Simulation summary

1. HgCdO2 [C2/m]: DFT-r2SCAN atomic volume 16.1 Å³/atom [experiment: volume 15.04 Å³/atom (diffraction)]
2. NaV₃(SO₄)₂(OH)₆ [R3̄m, rhombohedral]: r2SCAN+U atomic volume 9.9 Å³/atom [experiment: volume 9.85 Å³/atom (16 K, diffraction)]
3. La₂MnO₄ [I4/mmm, tetragonal]: r2SCAN+U atomic volume 14.2 Å³/atom
4. Y5Fe10Ir3 [C2/m]: DFT-PBE atomic volume 16.2 Å³/atom
5. GdNiGa₄ [Cmcm, orthorhombic]: DFT-r2SCAN atomic volume 17.0 Å³/atom
6. K₂PdRhF₆ [P4/m, tetragonal]: DFT-r2SCAN atomic volume 15.1 Å³/atom
7. Ni4CoO4(PO4) [I-4m2]: DFT-r2SCAN atomic volume 9.7 Å³/atom
8. Rb2La4O7 [R3m]: DFT-r2SCAN atomic volume 18.9 Å³/atom
9. Ac₃SnSe₃ [C2, monoclinic]: r2SCAN+rVV10 atomic volume 31.0 Å³/atom
10. BaSn6 [Cmcm]: DFT-r2SCAN atomic volume 34.2 Å³/atom
11. Tl₂MnI₄ [Cmmm, orthorhombic]: r2SCAN+U atomic volume 46.1 Å³/atom
12. KEu₂Mg₄Ge₄ [Immm, orthorhombic]: DFT-r2SCAN atomic volume 24.1 Å³/atom
13. Cs4Fe3RuO8 [P-4]: DFT-r2SCAN atomic volume 18.9 Å³/atom
14. Ca₅Ge₃H [I4/mcm, tetragonal]: DFT-r2SCAN atomic volume 23.9 Å³/atom
15. wolframite-type MgWO₄: DFT-HSE06 atomic volume 10.9 Å³/atom [experiment: volume 11.00 Å³/atom (diffraction)]
16. Ba₅Sb₃H [P6₃/mcm, hexagonal]: DFT-PBE atomic volume 37.5 Å³/atom